First-principles data

HSE06 hybrid DFT predicts that tetragonal SnCs₂Br₂Cl₄ in No. 139 has a computed smallest direct band-gap energy E_g,dir of 3.15 eV.
HSE06 hybrid DFT predicts that cubic ZnLi₂H₄ in No. 227 has a computed smallest direct band-gap energy E_g,dir of 4.42 eV.
HSE06 hybrid DFT gives tetragonal ordered ZnTe₀.₂Se₀.₈ in No. 82 a computed smallest direct band-gap energy E_g,dir of 2.38 eV.
HSE06+D3 predicts that SnCl2 in P4/nmm has a computed smallest direct band-gap energy E_g,dir of 3.79 eV, a calculated density of 4.31 g cm⁻³ and a decomposition energy (negative if stable) of 93 meV per atom. Measurements on SnCl2 (Pnma) find a band gap of 3.9 eV (300 K, diffuse reflectance). Measurements on SnCl2 (phase not stated) find a density of 3.95 g/cm³ (orthorhombic).
HSE06 hybrid DFT predicts that triclinic RuSb₂Te in No. 2 has a computed smallest direct band-gap energy E_g,dir of 0.58 eV. As measured, RuSb2Te (skutterudite, Im-3) has a band gap of 1.2 eV.
r2SCAN meta-GGA predicts that alpha-SnO in P4/nmm has a computed smallest direct band-gap energy E_g,dir of 2.36 eV. In experiments on it, the smallest direct gap is 2.27 eV.
HSE06 hybrid DFT gives trigonal PbLi₂Cl₆ in No. 162 a computed smallest direct band-gap energy E_g,dir of 2.73 eV.
HSE06 hybrid DFT gives Cu4TiS4 in I-42m a computed smallest direct band-gap energy E_g,dir of 2.74 eV.